Simulation summary

Within r²SCAN, Mg2Ca in Fd-3m, No. 227 is found to have a formation energy of -0.13 eV/atom. Measurements on Mg2Ca (C14, P63/mmc) find a formation enthalpy of -39.7 kJ/mol.
AlLa3O6 in Cmc2_1, No. 36 was studied in r²SCAN, where its largest eigenvalue of κ_lat (r2SCAN, phonon BTE, T = 300 K) equals 4.10 W/m·K.
Within r2SCAN+rVV10, Ag2TiS3 in P31m is found to have a formation energy of -0.77 eV/atom.
The (170) surface of W4Ta3B2 in Cmmm, No. 65 was studied in r²SCAN, where its E_vac − EF equals 4.97 eV.
Within r²SCAN, Lu2Pb4O7 in P2_1, No. 4 is found to have a formation energy of -2.21 eV/atom.
L10 PtNi was studied in r²SCAN, where its site magnetic moment (max.) equals 0.98 μ_B, its magnetization equals 0.57 T, its unsigned degree of spin polarisation at EF equals 61 % and its ferromagnetic stabilization energy relative to the lowest competing magnetic order equals 36 meV per magnetic atom. Measurements on Ni0.5Pt0.5 (alloy, Fm-3m) find an ordered moment of 0.28 μB (for Ni, magnetic diffuse neutron scattering). Measurements on PtNi (disordered, Fm-3m) find a saturation moment per atom of 0.25 μB (disordered, vibrating sample magnetometer).
rhombohedral cesium triiodogermanate was studied in r2SCAN+rVV10, where its formation energy equals -0.93 eV/atom.
The (103) surface of Mg2SnGeP4 in I-4 was studied in r²SCAN, where its surface energy γ equals 0.88 J/m2.
Within r2SCAN, at 300 K with vibrations, h-magnesium monoxide is found to have an equilibrium volume at 300 K (r2SCAN + phonons) of 11.16 Å^3/atom. Experiment gives MgO (Fm-3m) a volume of 9.34 Å³/atom (296 K, diffraction).
Within r2SCAN, from the optical spectrum, RhIr4 in R-3m (wavelength: 633, thickness: 10) is found to have a plasma frequency ωp of the free electrons of 9.89 eV.
cubic hafnium(IV) oxide was studied in r²SCAN, where its formation energy equals -3.72 eV/atom. When HfO2 (phase not stated) is measured, the formation enthalpy is -271.1 kcal/mol (298 K).
Within Meep, on r2SCAN with the gap of HSE06, Ga22O5Se23 in Cm (gap: HSE06, wavelength: 248, period: 100, width: 30, height: 150) is found to have an ER of the wire-grid polarizer (WGP) at 248 nm of 44.9 dB and a transmittance of the wire-grid polariser at a wavelength of 248 nm of 38 %.
CoFeMn4As4 in I222, No. 23 was studied in r²SCAN, where its formation energy equals -0.21 eV/atom.
Within r²SCAN, NiCo2MnVTaSb3 in Cm, No. 8 is found to have a formation energy of -0.28 eV/atom.
Within r²SCAN, SrAc2H4S2 in I4/mmm is found to have a total magnetic moment per atom of 0.00 μB/atom.
Sc4Zr3NbN8 in I4/mmm was studied in linear response in r2SCAN, where its electron-phonon coupling constant equals 0.52.
Ca3HfSi2O9 in P21/c was studied in r²SCAN, where its calculated density equals 4.26 g cm⁻³, its energy relative to the most stable decomposition products equals -6 meV per atom and its cohesive energy (E_coh) equals 6.58 eV/atom.
Within r²SCAN, Mg3Zn7 in P63/mmc is found to have a calculated density of 5.38 g cm⁻³, a cohesive energy (E_coh) of 1.62 eV/atom and a total DOS at the Fermi energy of 0.308 per eV per atom.
NiKO2 in P-1, No. 2 was studied in r2SCAN+U, where its site magnetic moment (max.) equals 0.92 μ_B, its magnetization equals 0.00 T and its ferromagnetic stabilization energy relative to the lowest competing magnetic order equals -19 meV per magnetic atom.
AlCo2Si in Fm-3m, No. 225 was studied in r²SCAN, where its middle principal plasma frequency normalised by the highest equals 1, its fraction of incident solar radiation absorbed by a flat surface equals 51 %, its daylight transmittance at a film thickness of 10 nm equals 38 %, its quasi-static Q_LSPR (−ε1/ε2) at 250 nm equals 0.00, its reflectance (250 nm) equals 32 % and its polarization contrast in reflectance at 250 nm equals 0 points.
Nb3ZrScC3N2 in R3m, No. 160 was studied in r²SCAN, where its compression modulus equals 276 GPa.
Al2(CN2)3 in R-3c was studied in Boltzmann equation in r2SCAN, where its Wigner coherence term as a fraction of the total lattice thermal conductivity at 300 K (r2SCAN, Boltzmann transport) equals 4.76 %, its lattice thermal conductivity anisotropy ratio κ_max/κ_min at 300 K (BTE, r2SCAN) equals 1.50, its lowest directional κL at 300 K (r2SCAN, phonon BTE) equals 12.59 W/m·K, its mean phonon Γ/ω at 300 K (r2SCAN BTE) equals 1.11 % and its mean κ_lat at T = 300 K obtained by solving the phonon Boltzmann equation with r2SCAN force constants equals 14.68 W/m·K.
Within anisotropic Eliashberg theory in r2SCAN, Zr2InTe4 in P2/m, No. 10 is found to have an anisotropic Eliashberg Tc (r2SCAN) of 0.8 K.
antiperovskite Nd3InN in Pm-3m was studied in phonons alone in r2SCAN, at 300 K, where its r2SCAN electron mean free path at 300 K equals 8.5 nm.
Within r²SCAN, BeZnO2 in I-42d, No. 122 is found to have a volume per atom of 9.0 Å^3/atom.
Ir3HfB in Pm-3m, No. 221 was studied in r²SCAN, where its G-modulus equals 109 GPa and its modulus of elasticity in tension equals 289 GPa.
OsMo6Ge in Pm-3, No. 200 was studied in linear response in r2SCAN, where its electron-phonon coupling constant equals 1.11.
The (110) surface of ordered CaHf0.25Ti0.75SiO5 in P-1, No. 2 was studied in r²SCAN, where its surface energy γ equals 0.82 J/m2.
Within r2SCAN+rVV10, CdSb2Se2S2 in R-3m, No. 166 is found to have a calculated density of 5.60 g cm⁻³, an energy relative to the most stable decomposition products of 29 meV per atom and a cohesive energy (E_coh) of 3.05 eV/atom.
BiLiO2 in Iba2, No. 45 was studied in r²SCAN, where its calculated bandgap energy equals 2.90 eV.
CdHf2N in P6_3/mmc, No. 194 was studied in r²SCAN, where its room-temperature resistivity equals 23.5 uOhm cm.
WO2 (tungsten(IV) oxide) in Pbcn, No. 60 was studied in HSE06, where its calculated density equals 11.05 g cm⁻³ and its energy relative to the most stable decomposition products equals 64 meV per atom. In experiments on WO2 (P21/c), the density is 10.8 g/cm³.